{"formula": "W2S3Se", "case": "two-dimensional crystal", "xc": "PBEsol", "remark": "doubtful", "VBM depth below vacuum [eV]": 5.37}
{"formula": "MgZnF4", "sg": "Cmmm", "case": "+1.5% shear strain between [010] and [001]", "xc": "PBE+D3(BJ)", "computed energy gap [eV]": 4.85}
{"formula": "wurtzite SiC", "case": "-0.75% (0001) biaxial strain", "xc": "rSCAN", "mean atomic volume [Å3/atom]": 10.2, "expt.": "unstrained SiC (P63mc): volume = 10.34 Å³/atom (diffraction)"}
{"formula": "NiCoIrNb", "sg": "#47", "xc": "SevenNet-l3i5 (machine-learned potential)", "ΔHf [eV atom⁻¹]": -0.31}
{"formula": "Co6Ag", "sg": "P-3m1", "xc": "PET-OMat-S (machine-learned potential)", "ΔHf [eV atom⁻¹]": 0.15}
{"formula": "Zn2CdTe3", "sg": "#21", "xc": "PET-OMat-S (machine-learned potential)", "ΔHf [eV atom⁻¹]": -0.34}
{"formula": "MoZrN2", "sg": "#166", "xc": "optB88-vdW", "mean density of states in a window of roughly ±0.2 eV centred on EF [states/eV per atom]": 0.556, "mean Fermi velocity ⟨vF⟩ [10⁵ m/s]": 4.558}
{"formula": "HfWTi2O8", "sg": "P-4m2", "case": "+3% biaxial strain in the (110) plane", "xc": "PBE", "largest local spin magnetic moment μ_spin [μ_B]": 0.518, "energy difference ΔE with respect to the unstrained lattice [meV/atom]": 9.365, "average in-plane stress (tensile positive) [GPa]": 4.315}
{"formula": "NbTiN2", "sg": "#150", "xc": "MACE-MPA-0 (machine-learned potential)", "bulk modulus B [GPa]": 281}
{"formula": "vacancy-ordered double perovskite TiCs2Cl6", "case": "pressurized to 3 GPa", "xc": "PBE0", "computed direct gap Eg,dir [eV]": 4.309}
{"formula": "AlN", "sg": "P63/mmc", "xc": "HSE06@PBE", "computed direct gap Eg,dir [eV]": 6.520, "expt.": "AlN (F-43m): smallest direct gap = 5.93 eV (film, spectroscopic ellipsometry)"}
{"formula": "Y3O4Cl", "sg": "P4/mmm", "xc": "PBEsol", "ΔHf [eV atom⁻¹]": -3.35}
{"formula": "Cd3SeTe2", "sg": "#164", "xc": "r2SCAN", "mean atomic volume [Å3/atom]": 26.4}
{"formula": "umangite (Cu3Se2)", "case": "+2% (001) biaxial strain", "xc": "r2SCAN+D3(BJ)-ATM", "mean density of states in a window of roughly ±0.2 eV centred on EF [states/eV per atom]": 0.835}
{"formula": "Ge5C7", "sg": "Cm", "case": "at 4 GPa", "xc": "r2SCAN", "distance from carbon to the furthest atom in its first coordination sphere [angstrom]": 2.188, "change in cell volume [%]": -4.016}
{"formula": "Al2InSc2N5", "sg": "#166", "case": "+4.5% (0001) biaxial strain", "xc": "PET-MAD-S 1.6 (machine-learned potential)", "mean atomic volume [Å3/atom]": 11.1}
{"formula": "RhCo", "sg": "R-3m", "xc": "LDA", "total magnetic moment per atom [Bohr magnetons per atom]": 1.02}
{"formula": "CuCo3", "sg": "#65", "xc": "PBEsol", "remark": "doubtful", "mean Fermi velocity ⟨vF⟩ [10⁵ m/s]": 2.720}
{"formula": "LaF3", "sg": "#62", "case": "+1% uniaxial deformation along [100]", "xc": "HSE06+D3(BJ)-ATM", "computed energy gap [eV]": 9.59, "expt.": "unstrained LaF3 (P-3c1): band gap = 9.7 eV"}
{"formula": "CdBaF2Cl2", "sg": "#166", "xc": "SevenNet-l3i5 (machine-learned potential)", "ΔHf [eV atom⁻¹]": -2.16}
{"formula": "TiSiO4", "sg": "#65", "case": "+0.8% uniaxial deformation along [100]", "xc": "r2SCAN", "computed energy gap [eV]": 1.57}
{"formula": "Pb2BaAs2O8", "sg": "#1", "xc": "GLLB-SC", "electron band mass [m0]": 0.56}
{"formula": "NbTaNa2Se6", "sg": "#146", "xc": "SevenNet-0 (machine-learned potential)", "remark": "without LO-TO splitting", "highest optical phonon frequency at Γ [cm⁻¹]": 266}
{"formula": "W2MoGe3Si3", "sg": "I4mm", "case": "+1% biaxial strain in the (001) plane", "xc": "revTPSS", "remark": "doubtful: the average over energy may be far from the value at the Fermi level itself, and can even change the other way", "mean density of states in a window of roughly ±0.2 eV centred on EF [states/eV per atom]": 0.140}